First-principles data

Pd3Ag4 in Immm, (100) surface, 7.0 Å film by HSE06 -> WF 4.4 eV
orthorhombic Sr2CuO3 in Immm by HSE06 -> D(E) averaged from about 0.4 eV below to about 0.4 eV above EF 0.095 states/eV per atom
tetragonal Pt5PdCu4 in P4/mmm by EAM (force field) -> elastic stiffness constant C44 83.58 GPa, νH 0.377, longitudinal wave velocity of the polycrystalline aggregate 4.089 km/s, aggregate shear-wave velocity VS 1.817 km/s, elastic-constant Debye temperature TD 258.3 K
orthorhombic Y2S2Se in Immm, chlorine atom occupying a sulfur lattice site (ClS), 1 in 14 by PET-OMat-S (machine-learned potential) -> substitution energy -0.2 eV
Ni2Zr3Ge4 in C2/m, neutral Zr vacancy (8-fold site), 27-atom cell by PBEsol -> D(E) averaged from about 0.4 eV below to about 0.4 eV above EF 0.514 states/eV per atom
monoclinic Mg3Au2In4 in C2/m by HSE06 -> formation energy per atom -0.3 eV per atom
trigonal HfTaNbN3 in P3m1, neutral vacancy on the hafnium sublattice (VHf) (site 2 of 2), 48-atom cell by r2SCAN -> average nearest-neighbor outward relaxation at the defect site 0.038 angstrom, maximum host-atom displacement Δr_max 0.072 angstrom
CuBiS2 in R-3m by HSE06 -> cell volume per atom 27 Å3/atom; vs measured: CuBiS2 (Pnma): volume = 21.85 Å³/atom (diffraction)
NiTeO4 in Imma by PBEsol+DMFT (remark: not the ground state) -> calculated band-gap energy 2.3 eV
monoclinic LaY3Te4O4 in C2 by r²SCAN+rVV10 (remark: doubtful: it includes the strain energy of another functional's geometry) -> mixing energy relative to LaTeO and YTeO in the Cmce structure 6.014 meV per atom
trigonal BaLaPd2Ga2 in P-3m1, (11-20)-oriented surface, 6.8 Å film by BEEF-vdW (remark: doubtful: it includes the strain energy of another functional's geometry) -> surface energy σ 0.8 J/m²
HfNi4Al3 in R-3m, Ga substituting for Al (8-fold site), 1 in 12 by PBEsol -> substitution energy 0.5 eV
orthorhombic Li2ZrO3 in Cmmm, (100)-oriented surface, 8.4 Å film by PET-MAD-S 1.6+D3(BJ) (machine-learned potential) -> surface energy σ 1.2 J/m²
monoclinic Zr4Fe2Pt2SbAs3 in C2 by MACE-MPA-0 (machine-learned potential) -> compression modulus 151 GPa
trigonal In3Al5N6P2 in P3m1, neutral native indium interstitial (In(i)), 64-atom cell, from the pure elements by r²SCAN+D3(BJ) -> energy of formation 5.0 eV
cubic AgIn3 in Pm-3m, neutral silver antisite on the indium site (AgIn) (8-fold site), 24-atom cell, In-rich by r²SCAN-L (remark: doubtful: it includes the strain energy of another functional's geometry) -> energy of formation -0.3 eV
cubic ZrMnRh2 in Fm-3m, neutral manganese antisite on the rhodium site (MnRh), 32-atom cell by PBEsol -> D(E) averaged from about 0.4 eV below to about 0.4 eV above EF 0.533 states/eV per atom, DOS spin polarization near EF 4.19 %, M_tot per cell 38.44 μB, largest on-site spin moment 3.896 μB
monoclinic ZrTi2Sn2Se10 in C2/m, 2D sheet, 2 layers by rVV10 -> valence band maximum below the vacuum level 5.7 eV
rhombohedral Nb2V3Al in R-3m, neutral niobium antisite on the aluminum site (Nb(Al)), 24-atom cell by r2SCAN -> average nearest-neighbor outward relaxation at the defect site 0.020 angstrom, maximum host-atom displacement Δr_max 0.032 angstrom
rhombohedral TiPd4Al3 in R-3m, germanium atom occupying an aluminum lattice site (GeAl) (site 1 of 2), 1 in 12 by mBEEF -> D(E) averaged from about 0.4 eV below to about 0.4 eV above EF 0.469 states/eV per atom
hexagonal Sc3RhAl3Si2 in P-62m, (10-10)-oriented surface, 11.4 Å film by r2SCAN -> mean nearest-neighbour distance 2.613 angstrom, slab thickness between the outermost nuclei 10.20 angstrom, shortest interatomic distance d_min 2.535 angstrom
Ga4AlN2P3 in R3m, (11-20) surface, 5.4 Å film by r2SCAN -> valence band maximum below the vacuum level 5.5 eV
TaZn3 in P63/mmc, (0001) surface, 11.1 Å film by HSE06 -> D(E) averaged from about 0.2 eV below to about 0.2 eV above EF 0.322 states/eV per atom
triclinic In2Te3 in P1, aluminum atom occupying an indium lattice site (AlIn) (4-fold site), 1 in 14 by LDA (remark: doubtful: it includes the strain energy of another functional's geometry) -> substitution energy -0.4 eV
orthorhombic Rb2PdP2 in Cmcm by MS0 (remark: doubtful: it includes the strain energy of another functional's geometry) -> formation energy per atom -0.6 eV per atom
tetragonal MnS in I-4m2, indium atom occupying a manganese lattice site (InMn), 1 in 16 by v2-sregTM -> M_tot per cell 4.003 μB, largest on-site spin moment 4.168 μB
tetragonal Hf2TiRh3 in P4/mmm by OFR2 -> D(E) averaged from about 0.2 eV below to about 0.2 eV above EF 0.970 states/eV per atom
monoclinic Cu11Sb3 in Pm, neutral vacancy on the copper sublattice (VCu) (site 2 of 11), 28-atom cell, Cu-rich by MACE-MPA-0 (machine-learned potential) -> energy of formation -0.1 eV
cubic PuGe3 in Pm-3m, silicon atom occupying a germanium lattice site (SiGe), 16.7% Si by PBEsol+SOC (remark: not the ground state) -> D(E) averaged from about 0.4 eV below to about 0.4 eV above EF 1.218 states/eV per atom, M_tot per cell 7.775 μB, largest on-site spin moment 3.967 μB, largest orbital moment magnitude on any atom 1.915 μB
rhombohedral Pt2Au3 in R-3m, (10-11)-oriented surface, 9.8 Å film by SG4 -> calculated band-gap energy 0.0 eV
CuAl8 in I4/mmm, (100) surface, 8.4 Å film by r2SCAN -> mean nearest-neighbour distance 2.670 angstrom, slab thickness between the outermost nuclei 6.680 angstrom, shortest interatomic distance d_min 2.626 angstrom
monoclinic SrTcO3 in C2/m, (100)-oriented surface, 12.2 Å film by HSE06 (remark: doubtful: it includes the strain energy of another functional's geometry) -> surface energy σ 0.4 J/m²